- rhombohedral AlN (space group R3m): LDA E − E$_{WZ}$ 12.77 meV atom⁻¹
- tetragonal In$_{2}$GaBi$_{3}$ (space group I-4m2): PBEsol incompressibility 38 GPa
- La3InO (space group P4/mmm): HSE06 calculated band gap 0.00 eV [measured: La3InO (perovskite, Pm-3m): band gap = 0 eV (a metal, no gap)]
- tetragonal Ca$_{2}$PtGaN (space group P4/mmm): HSE06 formation energy per atom -0.48 eV/atom
- tetragonal Al$_{3}$AsSb$_{2}$ (space group I-4m2), biaxially strained by -1.2% in the (001) plane: r²SCAN mean atomic volume 26.9 Å³ per atom
- CaInPd2 (space group P4/mmm): r²SCAN incompressibility 93 GPa
- hexagonal PtB (space group P6$_{3}$/mmc): PBEsol mean atomic volume 10.8 Å³ per atom [measured: volume = 9.91 Å³/atom (diffraction)]
- ZrPdSi (space group P-62m): vdW-DF3-opt2 N(E) within ~0.2 eV of E$_{F}$ 0.441 states/eV per atom
- hexagonal BN (space group P-6m2), +1.5% uniaxial deformation along [0001], cell otherwise fixed: rVV10 calculated direct gap E$_{g}$,dir 4.451 eV [measured: BN (hexagonal (h-BN), P63/mmc): smallest direct gap = 6.4 eV (film, 300 K, photocurrent spectroscopy)]
- tetragonal YZnGa$_{3}$ (space group I4mm): PBEsol resistivity–mean free path product in the basal plane 20.62 10⁻¹⁶ Ω m², (ρλ)_c 47.33 10⁻¹⁶ Ω m², Poisson's ratio (Voigt–Reuss–Hill average) 0.437
- cubic Ta$_{2}$MnRu (space group Fm-3m): rMS-RPBEl mean atomic volume 14.9 Å³ per atom
- LiMgPtAs (space group F-43m), on the lattice of LiMgPtSb: PBEsol N(E) within ~0.2 eV of E$_{F}$ 0.183 states/eV per atom, Fermi-surface average of v$_{F}$ 6.068 10⁵ m/s
- monoclinic Cd$_{2}$Pb$_{2}$SeS$_{3}$ (space group C2): HSE06 calculated direct gap E$_{g}$,dir 1.981 eV
- ZnCd4S4Te (space group I-4): mBEEF calculated band gap 1.70 eV
- rhombohedral BaLaTe$_{2}$ (space group R-3m), biaxially strained by +1% in the (0001) plane: SOGGA mean atomic volume 36.2 Å³ per atom
- hexagonal Sr$_{2}$In$_{2}$PAs (space group P-6m2), with the lattice vectors of Sr$_{2}$Au$_{2}$PAs: HSE06 N(E) within ~0.2 eV of E$_{F}$ 0.429 states/eV per atom
- orthorhombic Bi$_{2}$GeO$_{5}$ (space group Cmc2$_{1}$), biaxially strained by +1.5% in the (100) plane: HSE12s calculated direct gap E$_{g}$,dir 3.892 eV [measured: Bi2GeO5 (orthorhombic, Cmc21): optical gap = 3.35 eV (powder, nanostructure, from absorption edge near 370 nm, nanosheet microflowers, UV-vis diffuse reflectance)]
- cubic Ca$_{2}$AlTaO$_{6}$ (space group Fm-3m): SevenNet-0+D3(BJ) (machine-learned potential) lowest zone-centre optic mode frequency (negative when imaginary) -198.0 cm-1
- monoclinic Ba$_{2}$SiGeSe$_{6}$ (space group C2): WC CBM effective mass 0.36 m_e
- KNa2POS3 (space group Cm), at 0.5 GPa: r²SCAN lowest zone-centre optic mode frequency (negative when imaginary) 80.82 cm-1, ⟨ε$_{∞}$⟩ 3.242, zero-frequency electronic refractive index (directional average) 1.800
- rhombohedral H$_{3}$SBr (space group R3m), +3% uniaxial deformation along [1-100]: BEEF-vdW (remark: doubtful: it relaxed to a cell whose proportions differ from the given one's by over 8%) lowest zone-centre optic mode frequency (negative when imaginary) 86.41 cm-1
- trigonal Cd$_{2}$Hg$_{3}$Zn$_{3}$Te$_{8}$ (space group P3m1): optPBE-vdW formation energy per atom -0.28 eV/atom
- IrSi2 (space group Pnnm): MACE-MPA-0 (machine-learned potential) lowest zone-centre optic mode frequency (negative when imaginary) 58.50 cm-1
- tetragonal Zr$_{2}$AgAl (space group P4/mmm): HISS calculated band gap 0.00 eV
- tetragonal Ta$_{4}$N$_{3}$ (space group I4/mmm): WC N(E) within ~0.2 eV of E$_{F}$ 0.311 states/eV per atom
- TiRuRhGe (space group F-43m), on the lattice of MnRuRhGe: HSE12 lowest zone-centre optic mode frequency (negative when imaginary) 68.38 cm-1
- 3R-NbS$_{2}$: optB88-vdW mean atomic volume 19.9 Å³ per atom
- cubic InNbO$_{4}$ (space group F-43m), with the lattice vectors of YNbO$_{4}$: DD-RSH-CAM calculated direct gap E$_{g}$,dir 8.489 eV
- Ca2SeF2 (space group Fmmm): AFQMC E$_{coh}$ per atom 4.996 eV/atom
- tetragonal YTe (space group P4/nmm), with the lattice vectors of ScTe: LDA calculated band gap 0.00 eV [measured: unstrained YTe (Fm-3m): band gap = 0 eV (a metal, no gap)]
- tetragonal Mg$_{2}$TiGa (space group P4/mmm): WC N(E) within ~0.2 eV of E$_{F}$ 0.593 states/eV per atom, Fermi-surface average of v$_{F}$ 3.536 10⁵ m/s
- Li2TlAsI6 (space group R-3): r²SCAN a-axis length 7.365 Å, c 24.30 Å, density 4.603 g/cm3, avg. NN distance r$_{NN}$ 2.960 Å, minimum distance from As to its nearest neighbors 2.884 Å, longest As bond length in the first coordination shell 2.884 Å